Simulation summary

Br5FeRb2 in No. 107; HSE06 (remark: not the ground state); calculated band gap 2.48 eV
Ru4TiW3 in No. 139; HISS (remark: without LO-TO splitting); highest zone-center phonon frequency 342 cm-1
C3HfNbW in No. 156; PBEsol; density of states within about 0.2 eV of the Fermi level 0.345 states/eV per atom
AlCoLiNb in No. 131; PBEsol; net magnetic moment 0.13 μB/atom
In5Ga3Se8 in Pm; PBEsol; formation energy -0.46 eV/atom
Cs2SiZn in No. 63, (001) biaxial strain, ε = -2%; PBEsol+D3(BJ); mean electron effective mass 0.46 m_e
Cu5MnP in No. 123; PBEsol; density of states within about 0.2 eV of the Fermi level 0.478 states/eV per atom; spin polarisation near the Fermi level -23.09 %; largest spin moment on one atom 3.739 μB; magnetocrystalline anisotropy (positive for an easy axis) -0.013 meV/atom; magnetocrystalline anisotropy per volume (positive for an easy axis) -0.170 MJ/m³; orbital moment of the most magnetic element 0.007 μB
Pd6CuAuIn2 in P-1, -1.6% biaxial strain in the (001) plane; HSEsol+SOC; calculated band gap 0.00 eV
2H-AlCuO2 in No. 194, (10-10) biaxial strain, ε = +1%; r2SCAN; volume 10.0 Å³/atom; vs observed: unstrained AlCuO2 (P63/mmc): volume = 9.99 Å³/atom (diffraction)
Ag3CuSn2 in No. 38; OFR2; density of states within about 0.2 eV of the Fermi level 0.288 states/eV per atom
CrRaS2 in No. 129, non-spin-polarized; SCAN; density of states within about 0.4 eV of the Fermi level 1.407 states/eV per atom
Sb2S7 in P-1; PBE0; calculated band gap 2.69 eV